Simulation summary

crystal, symmetry, case, theory, remark, result, observed
ordered Hg0.5Zn0.5Se, "R3m, no. 160", -, PBEsol, -, B0 56 GPa, -
zincblende boron nitride, -, under 8 GPa, GW (G₀W₀@PBEsol), -, "computed direct gap Eg,dir 11.19 eV", "BN (hexagonal (h-BN), P63/mmc): smallest direct gap 6.45 eV (film, doped, 300 K, photocurrent excitation spectroscopy)"
LiGa2Sn, "Fm-3m, no. 225", -, rev-vdW-DF2, doubtful, electronic density of states near the Fermi level (within about 0.2 eV) 0.493 states/eV per atom; Fermi velocity averaged over the Fermi surface 8.222 10⁵ m/s, -
AlB2-type TiB2, P6/mmm, -, PET-OMat-S (machine-learned potential), -, mean atomic volume 8.6 Å³ per atom, volume 8.55 Å³/atom (diffraction)
CsCl-type CsBr, Pm-3m, at 2 GPa, PBEsol, without LO-TO splitting, maximum zone-center phonon frequency (no LO-TO splitting) 91 cm-1, CsBr (Pm-3m) at ambient pressure: highest zone-centre phonon 76.39 cm⁻¹ (measured phonon dispersion)
IrPtSi2, "P4/mmm, no. 123", -, RPBE, -, computed VBM–CBM gap 0.00 eV, -
Ir3Pd, Pm-3m, -, PBEsol, -, polycrystalline longitudinal sound velocity 5.261 km s⁻¹; transverse elastic wave velocity in the polycrystal 2.837 km s⁻¹; Debye temperature ΘD from the average sound velocity 389.7 K, -
Sr2HgN2, "I4/mmm, no. 139", -, LDA, -, "computed direct gap Eg,dir 0.909 eV", -